Ni3Na2O6 (C2/m) by r2SCAN+U → elastic shear modulus 65 GPa, modulus of elasticity in tension 165 GPa
BiSc2Te (R-3m) by r2SCAN → elastic shear modulus 37 GPa, modulus of elasticity in tension 94 GPa
LuB2C2 (P4/mbm) by r2SCAN → elastic shear modulus 128 GPa, modulus of elasticity in tension 314 GPa
Rb2TeSe4 (C2/m) by r2SCAN+rVV10 → elastic shear modulus 12 GPa, modulus of elasticity in tension 30 GPa
MoZr4C4 (I4/m) by r2SCAN → elastic shear modulus 140 GPa, modulus of elasticity in tension 342 GPa
monoclinic CuO (C2/c) by r2SCAN+U → elastic shear modulus 29 GPa, modulus of elasticity in tension 80 GPa; vs experiment: shear modulus 47 GPa (polycrystal, measured elastic data extrapolated to full density), Young's modulus 125 GPa (polycrystal, measured elastic data extrapolated to full density)
Cd3Se2S (Cmc21) by r2SCAN → elastic shear modulus 16 GPa, modulus of elasticity in tension 43 GPa
NbTaB2 (Amm2) by r2SCAN → elastic shear modulus 220 GPa, modulus of elasticity in tension 525 GPa
VFeO4-II by r2SCAN+U → elastic shear modulus 57 GPa, modulus of elasticity in tension 143 GPa
Al2Re2ThB (P4/mmm) by r2SCAN → elastic shear modulus 98 GPa, modulus of elasticity in tension 249 GPa
Ni3Hf3Sb4 (I-43d) by r2SCAN → elastic shear modulus 71 GPa, modulus of elasticity in tension 181 GPa
Ba3RuO7 (P4/mbm) by r2SCAN → elastic shear modulus 33 GPa, modulus of elasticity in tension 87 GPa
MnH6C2P2O6 (P-1) by r2SCAN → elastic shear modulus 24 GPa, modulus of elasticity in tension 62 GPa
W2B (I4/m) by r2SCAN → elastic shear modulus 174 GPa, modulus of elasticity in tension 447 GPa
Ag2BeSnTe4 (I-42m) by r2SCAN+rVV10 → elastic shear modulus 16 GPa, modulus of elasticity in tension 43 GPa
La4SiO2 (R-3m) by r2SCAN+rVV10 → elastic shear modulus 20 GPa, modulus of elasticity in tension 53 GPa